DFT results

orthorhombic nickel monosilicide (space group Pmmn), +1.2% uniaxial strain along [010]
functional: LDA
volume per atom: 11.0 Å3/atom
experiment: unstrained NiSi (Pnma): volume 12.09 Å³/atom (diffraction)

orthorhombic ordered Sn0.5Ge0.5O2 (space group Pnc2), -1.5% biaxial strain in the (001) plane
functional: r²SCAN
strain energy: 6.491 meV atom⁻¹
average in-plane stress (σ_xx + σ_yy)/2 (tensile > 0): -6.146 GPa